{"compound": "K3BP2", "space_group": "C2/c", "method": "r2SCAN", "energy of formation [eV per atom]": -0.55}
{"compound": "Sm2Pd2Cd", "space_group": "P4/mbm", "method": "r²SCAN+rVV10", "volume [Å³ per atom]": 22.4}
{"compound": "Mg3CdTe4", "space_group": "P-43m", "system": "neutral Mg vacancy, magnesium chemical potential at its upper limit", "method": "r²SCAN+rVV10", "defect formation energy [eV]": 4.35}
{"compound": "Li3Cu13", "space_group": "Amm2", "method": "RPBE", "remark": "relaxed again to a volume 9% larger than its try's", "adsorption energy of H by RPBE [eV]": -0.28}
{"compound": "Mg4Mn5Te3O18 (-111) surface", "space_group": "P-1", "method": "r²SCAN+U", "remark": "may be polar", "surface energy [J/m²]": 1.10}
{"compound": "Sc3RuC4", "space_group": "Immm", "system": "(001) surface", "method": "r²SCAN+rVV10", "work function [eV]": 2.24}
{"compound": "Sr2NbN3", "space_group": "C2/c", "system": "neutral N vacancy, nitrogen chemical potential at its upper limit", "method": "r2SCAN", "defect formation energy [eV]": 3.51}
{"compound": "CaCu6In6", "space_group": "Immm", "method": "r2SCAN", "density [g/cm³]": 8.09, "energy above competing phases [meV/atom]": 15, "cohesive energy [eV/atom]": 3.22, "states at Fermi level [per eV per atom]": 0.30}
{"compound": "KSn3As3", "space_group": "Pnma", "method": "r2SCAN", "remark": "no self-trapped carrier was found", "hole self-trapping energy [eV]": 0.00}
{"compound": "rock-salt LaTe", "method": "r2SCAN", "energy of formation [eV per atom]": -1.84, "expt.": "formation enthalpy = -279.2 kJ/mol (298 K, Knudsen effusion mass spectrometry)"}
{"compound": "Ti2Be3Zn (21-30) surface", "space_group": "P63/mmc", "method": "r2SCAN", "work function [eV]": 4.21}
{"compound": "Ti8CN4", "space_group": "P-4m2", "system": "dilute W solute", "method": "r2SCAN", "heat of solution of W [eV]": 1.40, "heat of solution of W at saturation [eV]": 1.43, "change of volume by one atom of W [Å³]": -0.8}
{"compound": "Tl3TaSe4 (110) surface", "space_group": "I-43m", "method": "HSE06, as a correction to r²SCAN+rVV10", "ionisation energy by HSE06 [eV]": 5.59, "electron affinity by HSE06 [eV]": 2.80}
{"compound": "MgAl2Se2S2", "space_group": "R-3m", "method": "HSE06", "computed least direct gap [eV]": 1.82}
{"compound": "η-carbide Nb4Ni2C", "method": "r2SCAN", "energy of formation [eV per atom]": -0.40}
{"compound": "GeTeS", "space_group": "P21/c", "method": "r²SCAN+rVV10", "binding energy of a hydrogen-like acceptor [meV]": 81.2, "orbital radius of a hydrogen-like acceptor [Å]": 8.6, "binding energy of a hydrogen-like donor [meV]": 70.8, "orbital radius of a hydrogen-like donor [Å]": 9.8, "static permittivity that screens a point charge": 10.2}
{"compound": "Zr6RuBi2 (10-10) surface", "space_group": "P-62m", "method": "r2SCAN", "adsorption energy of H by r2SCAN [eV]": -1.328}
{"compound": "TlBC4N4 (123) surface", "space_group": "I41/a", "method": "r²SCAN+rVV10", "surface energy [J/m²]": 0.21}
{"compound": "Ti4In3", "space_group": "I4/mmm", "system": "(107) surface, slab: large", "method": "r2SCAN", "adsorption energy of F by r2SCAN [eV]": -2.833}
{"compound": "tetragonal scheelite BiVO4", "space_group": "I41/a", "method": "r2SCAN", "bulk modulus [GPa]": 138, "expt.": "BiVO4 (C2/c): bulk modulus = 150 GPa"}
{"compound": "ScMg5", "space_group": "P-62m", "method": "r2SCAN", "density [g/cm³]": 2.01, "cohesive energy [eV/atom]": 2.08, "states at Fermi level [per eV per atom]": 0.589}
{"compound": "stannite Cu2ZnSiTe4", "system": "O in an interstitial position", "method": "the study of a defect (r²SCAN+rVV10, against HSE06's band edges)", "defect's formation energy in mid-gap, under the growth that favours it [eV]": 3.40, "interstitial's formation energy in mid-gap, from its element [eV]": -1.18}
{"compound": "SbB3O6", "space_group": "C2", "method": "r²SCAN+rVV10", "bulk modulus [GPa]": 63}
{"compound": "X2-Y2SiO5", "method": "r2SCAN", "volume [Å³ per atom]": 13.4, "expt.": "volume = 13.83 Å³/atom (diffraction)"}
{"compound": "Sc2Ir3Si4", "space_group": "Cmce", "method": "PBEsol", "volume [Å³ per atom]": 15.0}
{"compound": "La7LuTa8O8N16", "space_group": "Cm", "system": "no spin", "method": "HSE06", "density [g/cm³]": 9.38}
{"compound": "ZrAgBe", "space_group": "Cmcm", "method": "r2SCAN", "energy of formation [eV per atom]": -0.18}
{"compound": "Rh2Al5", "space_group": "P63/mmc", "method": "r2SCAN", "bulk modulus [GPa]": 142}
{"compound": "CoIr4 (121) surface", "space_group": "I4/m", "method": "r2SCAN", "adsorption energy of H by r2SCAN [eV]": -0.59}
{"compound": "RbGd2CuTe4 (011) surface", "space_group": "Cmcm", "method": "r²SCAN+rVV10", "remark": "may be polar", "surface energy [J/m²]": 0.54}
{"compound": "Ca5Ni9P7", "space_group": "P-6", "method": "r2SCAN", "volume [Å³ per atom]": 15.4}
{"compound": "SrRu2O8", "space_group": "R-3", "method": "r2SCAN", "largest atomic moment [μB]": 0.40, "magnetisation [T]": 0.13, "size of the spin polarisation at Fermi level [%]": 100, "lead of parallel spins over the best other order [meV per magnetic atom]": 10}